| Compound | Space group | System | Method | Result | experiment |
|---|---|---|---|---|---|
| ordered In0.5Ga0.5Bi(110) | I-42d | - | GGA-PBEsol | workfunction 4.11 eV | - |
| strontium silicide (SrSi6) | Cmcm | - | r²SCAN | calculated energy band gap 0.00 eV | - |
| La-Al compound LaAl | Cmcm | - | r2SCAN, from the optical spectrum | free-carrier plasma energy 2.63 eV | - |
| Cu2Ga2Te3S | C2 | - | a fit to the RPA's screening (on r2SCAN's bands) | screening parameter 1.20 Å⁻¹ | - |
| Sc5SbSe5 | C2/m | - | the Boltzmann equation for a metal (on r2SCAN's electron-phonon coupling, with PBEsol's spin-orbit correction) | electron mean free path λ at room temperature (r2SCAN, with any SOC correction) 6.8 nm; intrinsic (phonon-limited) resistivity ρe-ph at room temperature (r²SCAN plus SOC correction, if any) 35.82 μΩ-cm; r2SCAN square-wire resistivity ρ (w = 8 nm, T = 300 K, any SOC correction included) 46.6 μΩ-cm; electron mean free time in the Drude model at room temperature 12.5 fs; resistivity along the most resistive direction divided by that along the least resistive (r²SCAN, any spin-orbit correction included) 1.38; lowest principal value of ρe-ph at room temperature from r2SCAN with any correction for spin-orbit interaction 31.96 μΩ-cm | - |
| Hf6CN2(10-12) | P-31m | - | r²SCAN | surface formation energy 2.12 J m⁻² | - |
| yttrium nickel sulfide (Y5NiS4) | C2/m | (31-2)-oriented surface, spin-unpolarized | r²SCAN | surface formation energy 0.81 J m⁻² | - |
| lanthanum tin oxide (LaSnO) | R-3m | - | HSE | calculated energy band gap 0.69 eV | - |
| yttrium telluride (Y2Te5) | Cmcm | - | r2SCAN+D4 | magnetic moment per atom 0.00 μ_B/atom | - |
| Hf2ZrN4 | Cmcm | - | Boltzmann equation in r2SCAN | fraction of the phonon thermal conductivity carried by interband tunneling at room temperature (r2SCAN BTE) 3.86 %; r2SCAN Boltzmann-transport lattice thermal conductivity anisotropy (highest/lowest direction) at room temperature 2.39; smallest principal value of the lattice thermal conductivity tensor at room temperature from the Boltzmann transport equation with r²SCAN 8.22 W/m·K; average phonon linewidth-to-frequency ratio at room temperature from the Boltzmann transport equation with r2SCAN 1.66 %; r2SCAN direction-averaged lattice thermal conductivity κL at room temperature 12.5 W/m·K | - |
| 4H-BaRhO3 | - | - | r²SCAN | V/N 13.8 Å³/atom | volume 13.78 Å³/atom (diffraction) |
| rhodium uranium oxide (Rh2UO6) | P42/mnm | - | r²SCAN | E_form -1.99 eV atom⁻¹ | - |
| K2ZrSe3 | Cmc21 | - | perturbation theory (r2SCAN) | high-frequency dielectric constant used as input to AMSET 4.4 | - |
| Mg-Au-Ga compound MgAuGa | P-62m | - | r2SCAN+rVV10 | E_form -0.43 eV atom⁻¹ | - |
| Ho-Pd-Zn compound HoPdZn | P-62m | (20-21)-oriented surface | r²SCAN | surface formation energy 1.27 J m⁻² | - |
| Ge3As2P | C2/m | temperature: 300 | HSE06+D3 | phonon thermal conductivity in the direction of highest conductivity at room temperature from HSE06 Boltzmann transport calculations 28.41 W/m·K; average lattice thermal conductivity without isotope scattering at room temperature from the Boltzmann transport equation using HSE06 16.44 W/m·K; 4ph share of the total scattering rate of heat-carrying phonons at room temperature (HSE06 phonon BTE) 5.1 %; cutoff MFP giving half of the total lattice thermal conductivity at room temperature by the BTE with the HSE06 hybrid functional 79.1 nm; κph(300 K) along a from HSE06 Boltzmann transport calculations 7.16 W/m·K; κL along b at room temperature (BTE, HSE06) 28.41 W/m·K | - |